Simulation summary

Na2Pb2O3 (C2/m)
functional: HSE06 hybrid DFT
calculated direct gap Eg^dir: 2.72 eV
calculated electronic band gap Eg with SOC included: 2.27 eV
calculated lowest direct energy gap with spin–orbit effects: 2.74 eV

europium thiosilicate (P2_1)
functional: HSE06 hybrid DFT
calculated direct gap Eg^dir: 2.09 eV

HgIn2ZrBr6 (R3)
functional: r2SCAN+rVV10
calculated direct gap Eg^dir: 2.06 eV
calculated electronic band gap Eg with SOC included: 1.95 eV

CsK2VCl6 (R3)
functional: HSE06 hybrid DFT
calculated direct gap Eg^dir: 3.21 eV

K3SiSe3 (C2/m)
functional: HSE06 hybrid DFT
calculated direct gap Eg^dir: 3.76 eV
calculated electronic band gap Eg with SOC included: 3.63 eV

Tl4PbTe3 (I4/mcm)
functional: HSE06 hybrid DFT
calculated direct gap Eg^dir: 0.37 eV
calculated electronic band gap Eg with SOC included: 0.08 eV
calculated lowest direct energy gap with spin–orbit effects: 0.08 eV
measured: band gap = 0.19 eV (tetragonal, single crystal, ellipsometry / UV-vis diffuse reflectance)

Tl3Mn2USe6 (C2/m)
functional: HSE06 hybrid DFT
calculated direct gap Eg^dir: 1.27 eV

K3TlF4 (I4/mmm)
functional: HSE06 hybrid DFT
calculated direct gap Eg^dir: 5.38 eV
calculated electronic band gap Eg with SOC included: 4.67 eV
calculated lowest direct energy gap with spin–orbit effects: 4.67 eV

WO2F (Pc)
functional: r2SCAN+U
calculated direct gap Eg^dir: 0.93 eV
calculated electronic band gap Eg with SOC included: 0.73 eV

C11H11Br2N2Sb (P2_1/m)
functional: HSE06 hybrid DFT
calculated direct gap Eg^dir: 2.86 eV
calculated electronic band gap Eg with SOC included: 2.78 eV
calculated lowest direct energy gap with spin–orbit effects: 2.83 eV

elpasolite Cs2NaInF6
functional: HSE06 hybrid DFT
calculated direct gap Eg^dir: 7.87 eV
calculated electronic band gap Eg with SOC included: 7.79 eV

BiCdO2I (P2_1/m)
functional: r2SCAN+rVV10
calculated direct gap Eg^dir: 2.86 eV
calculated electronic band gap Eg with SOC included: 2.32 eV
measured: BiCdO2I (alloy, I4/mmm): band gap = 2.52 eV (nanostructure, optical absorption edge)

CsNa3PbO4 (P-1)
functional: r2SCAN meta-GGA
calculated direct gap Eg^dir: 2.06 eV
calculated electronic band gap Eg with SOC included: 2.06 eV

rubidium hexafluorogermanate (P6_3mc)
functional: HSE06 hybrid DFT
calculated direct gap Eg^dir: 8.73 eV
calculated electronic band gap Eg with SOC included: 8.72 eV

RbTlMo2O8 (P-3m1)
functional: HSE06 hybrid DFT
calculated direct gap Eg^dir: 4.72 eV
calculated electronic band gap Eg with SOC included: 4.73 eV
calculated lowest direct energy gap with spin–orbit effects: 4.73 eV

Sc(NH3)Cl3 (P-1)
functional: HSE06 hybrid DFT
calculated direct gap Eg^dir: 5.30 eV
calculated electronic band gap Eg with SOC included: 5.28 eV

NiZrF6 (Fm-3m)
functional: HSE06 hybrid DFT
calculated direct gap Eg^dir: 6.62 eV

Ba3Si2 (P4_32_12)
functional: HSE06 hybrid DFT
calculated direct gap Eg^dir: 0.77 eV
calculated electronic band gap Eg with SOC included: 0.72 eV

Li2HgI4 (I-42m)
functional: HSE06 hybrid DFT
calculated direct gap Eg^dir: 3.02 eV
calculated electronic band gap Eg with SOC included: 2.69 eV
calculated lowest direct energy gap with spin–orbit effects: 2.69 eV

Cs2LiAlP2 (Ibam)
functional: HSE06 hybrid DFT
calculated direct gap Eg^dir: 2.43 eV
calculated electronic band gap Eg with SOC included: 2.24 eV

Li2CrTi2S6 (C2/m)
functional: HSE06 hybrid DFT
calculated direct gap Eg^dir: 1.11 eV

Ac6CdSi2S14 (P3)
functional: r2SCAN+rVV10
calculated direct gap Eg^dir: 2.55 eV
calculated electronic band gap Eg with SOC included: 2.51 eV

Cs3LiP2O7 (C222_1)
functional: HSE06 hybrid DFT
calculated direct gap Eg^dir: 6.50 eV
calculated electronic band gap Eg with SOC included: 6.48 eV

ZnRuSbO6 (P4_2nm)
functional: HSE06 hybrid DFT
calculated direct gap Eg^dir: 1.91 eV